Crystal  Symmetry  Case  Theory  Calculated band gap [eV]  experimental value
BaSnO3  Cmmm  on the lattice of PbSnO3  HSE06@PBE  2.28  unstrained BaSnO3 (perovskite, Pm-3m): band gap = 3.0 eV (approximate)
CdSnS2  Pmm2  on the lattice of PbSnS2  LAK  0.00  -
h-BN  P6_3/mmc, #194  -  GW (G0W0@PBE)  4.92  band gap = 6.0 eV (hexagonal (α-BN), approximate)
CdCoF4  Cmmm  spins ferromagnetic  revPBE+U  2.10  -
wurtzite ZnS  P6_3mc, #186  -  PBE0  3.99  band gap = 3.91 eV (2H, 2 K, gap at Gamma)
Li13Sn5  P-3m1, #164  uniaxial strain ε = +1.6% along [1-100]  MS2  0.00  -
rutile HfO2  P42/mnm  +3% uniaxial strain along [110]  HSE06@PBE  5.71  unstrained HfO2 (phase not stated): band gap = 5.8 eV
Al5P2As3  I-4m2, #119  uniaxial strain ε = +2% along [100]  hybrid DFT (HSE06)  2.02  -
CdHg2Te3  C2, #5  uniaxial strain ε = +1.5% along [100]  HSE06@PBE  1.29  -
HgZnSSe  R3m, #160  under biaxial strain of -1.5% in the (0001) plane  optB88-vdW+U  0.27  -
Al2TeSe  R3m, #160  +0.75% [11-20]/[0001] shear strain  PBE+D3(BJ)  0.98  -
LiF  -  under 6 GPa pressure  DFT-PBE  9.88  LiF (rock salt, Fm-3m) at ambient pressure: band gap = 13.7 eV (mostly low-temperature values)
Cd4SSeTe2  P3m1, #156  -  revPBE  0.17  -
CuAu-ordered Ga2AsSb  P-4m2, #115  uniaxial strain ε = +0.5% along [001]  PW91  0.00  unstrained GaAs0.5Sb0.5 (alloy, F-43m): band gap = 0.81 eV
La2PbHfO6  P4/mmm  -  DFT (r2SCAN)  0.00  -
InI3  -  2D form  DFT-PBE  1.86  -
LuYO3  P3m1, #156  -  AM05  4.36  -
InAlN2  R3m  -1.6% uniaxial strain along [0001]  revTPSS  0.46  Al0.5In0.5N (alloy, wurtzite, P63mc): optical gap = 2.56 eV (film, sputtered on sapphire, degenerate n-type 10^20-10^21 cm-3, Burstein-Moss shifted)
HfWTi2O8  Pm, #6  under biaxial strain of +1% in the (001) plane  DFT-PBEsol  0.00  -
In3PAsSb  Cm, #8  under biaxial strain of +1.5% in the (001) plane  DFT-PBE  0.00  -
NaCl-type KI  -  -  HSE06@PBE  4.83  band gap = 6.2 eV (rocksalt)
TaNb2N3  Amm2, #38  -  DFT (LDA)  0.00  -
WMo2N3  C2/m, #12  +3% (001) biaxial strain, out-of-plane dimension fixed  DFT-PBEsol  0.00  -
Cu6SnMoS8  Pm, #6  under biaxial strain of +1% in the (001) plane  PBE0  1.31  -